Calculated properties

K₂Mo₃O₁₀ (#15) was studied in LDA, where its static k value equals 8.6. As measured, K2Mo3O10 (C2/c) has a static permittivity of 5.6 (ceramic, microwave, sintered at 520 C).
Ba₄Ge₃S₉Cl₂ (#173) was studied in AM05, where its cell length a equals 9.868 Å and its c-axis lattice parameter equals 12.110 Å. Experimentally, it has a = 9.82, c = 12.054 Å (hexagonal).
Within HSE06, half-Heusler TiCoSb (F-43m) is found to have a net magnetization of 0.00 μB per atom.
chalcopyrite ZnSiAs₂ was studied in revPBE, where its calculated minimum vertical gap between the valence and conduction bands equals 0.83 eV. When it is measured, the smallest direct gap is 2.13 eV (chalcopyrite, 298 K).
Ni (Fm-3m) was studied in BLYP, where its longitudinal elastic wave velocity equals 5.63 km/s, its transverse sound velocity v_t equals 2.97 km/s and its Debye temperature θ_D equals 435 K. In the lab, it shows a longitudinal speed of sound of 5810 m/s, or 5.81 km/s (fcc, 293 K), a transverse speed of sound of 3 km/s (isotropic) and a Debye temperature of 375 K (fcc, mean value).
Within vdW-DF2, A15 Ti₃Ir (#223) is found to have a V/N of 16.6 Å^3/atom. When Ti3Ir (Pm-3n) is measured, the volume is 15.71 Å³/atom (diffraction).
Within PBEsol, HoPO4 (I41/amd) is found to have a V/N of 11.7 Å^3/atom. Measurements on it find a volume of 11.86 Å³/atom (diffraction).
NZP-type RbTi₂(PO₄)₃ was studied in revTPSS, where its V/N equals 13.4 Å^3/atom. Experimentally, it has a volume of 12.97 Å³/atom (295 K, diffraction).
Within B3LYP, calciotantite (CaTa₄O₁₁) is found to have a calculated VBM–CBM gap of 5.37 eV. In the lab, CaTa4O11 (P6322) shows a band gap of 4.4 eV (powder).
Within PBE+U, MnAl₂O₄ spinel (#227) is found to have a cell length a of 8.302 Å. In the lab, MnAl2O4 (Fd-3m) shows a = 8.28 Å (spinel).
cubic ScF₃ (on the r2SCAN structure) was studied in PBEsol (remark: on the structure from r²SCAN), where its electronic dielectric constant equals 2.25.
spinel CdCr₂S₄ was studied in SCAN, where its enthalpy of formation equals -1.03 eV per atom.
cubic KZnF₃ was studied in r²SCANh (remark: of the electrons alone, at long wavelengths), where its index of refraction equals 1.49 and its birefringence Δn equals 0.000. Experiment gives it a refractive index of 1.53 (at 589 nm).
GdFe₃(BO₃)₄ (#155) was studied in B3LYP, Reuss's bound, as under hydrostatic pressure, where its bulk modulus B equals 164 GPa.
CoP (Pnma) was studied in vdW-DF3-opt2, where its polycrystalline shear modulus G equals 113 GPa, its orientation-averaged Young's modulus equals 285 GPa, its Poisson's ratio (polycrystalline average) equals 0.263, its stiffness matrix element C11 equals 359 GPa, its stiffness matrix element C12 equals 142 GPa and its stiffness matrix element C13 equals 123 GPa.
CrF₃ (#167) was studied in HSEsol, where its calculated minimum vertical gap between the valence and conduction bands equals 5.13 eV.
Within SCAN, MgZn2-type HfAl₂ is found to have an enthalpy of formation of -0.47 eV per atom.
Tm₂CdS₄ (#227) was studied in rVV10, where its enthalpy of formation equals -1.74 eV per atom.
Within LDA, B2 YCu is found to have a cell length a of 3.382 Å. As measured, YCu (Pm-3m) has a = 3.477 Å (300 K).
Bi2Mo2O9 (P21/c) was studied in PBE0, where its V/N equals 15.1 Å^3/atom. Measurements on it find a volume of 14.81 Å³/atom (diffraction).
Within r²SCAN+rVV10, Cu3Au-type PtCu₃ is found to have an energy of cohesion of 4.78 eV per atom.
β-tungsten oxide (W₁₀O₂₉) was studied in LDA, where its net magnetization equals 0.00 μB per atom.
GdPd (Cmcm) was studied in r2SCAN, where its enthalpy of formation equals -0.84 eV per atom. As measured, it has a formation enthalpy of -165.2 kJ/mol (powder, direct synthesis calorimetry).
CaIrO₃ (#63) was studied in MS2, where its V/N equals 11.3 Å^3/atom. In the lab, CaIrO3 (Cmcm) shows a volume of 11.34 Å³/atom (298 K, diffraction).
Within r²SCAN+rVV10, AlB2-type MnB₂ (remark: in its own antiferromagnetic order) is found to have a net magnetization of 0.00 μB per atom. Experimentally, it has a saturation moment per atom of 0.0833 μB (AlB2 type, bulk magnetic measurements).
chalcopyrite AgFeSe₂ (#122) was studied in optB88-vdW, where its enthalpy of formation equals -0.16 eV per atom.
La₂ZrS₅ (#62) was studied in LDA, where its cell length a equals 11.192 Å, its unit-cell parameter b equals 8.145 Å and its c-axis lattice parameter equals 7.243 Å. Experiment gives it a = 11.478, b = 8.201, c = 7.38 Å (100 K, diffraction, on the paper's own axes).
Within AM05, LiV₃O₈ (#11) (remark: without LO-TO splitting) is found to have an ω_max(Γ) of 1042 cm^-1.
Within BLYP, MgFe2O4 (Imma) is found to have a V/N of 10.8 Å^3/atom. In experiments on MgFe2O4 (P4122), the volume is 9.98 Å³/atom (diffraction).
Within RPBE, Mg7Si4O14(OH)2 (C2) is found to have a cell length a of 10.466 Å, a unit-cell parameter b of 11.855 Å, a c-axis lattice parameter of 5.779 Å and a lattice parameter β of 126.37 degrees.
Within AM05, zinc-blende BP (#216) is found to have an enthalpy of formation of -0.43 eV per atom. As measured, it has a formation enthalpy of -115.5 kJ/mol (298 K, fluorine combustion calorimetry).
Within PBE0, fluorite-type SrCl₂ (#225) is found to have a V/N of 28.6 Å^3/atom. Measurements on SrCl2 (Fm-3m) find a volume of 28.30 Å³/atom (diffraction).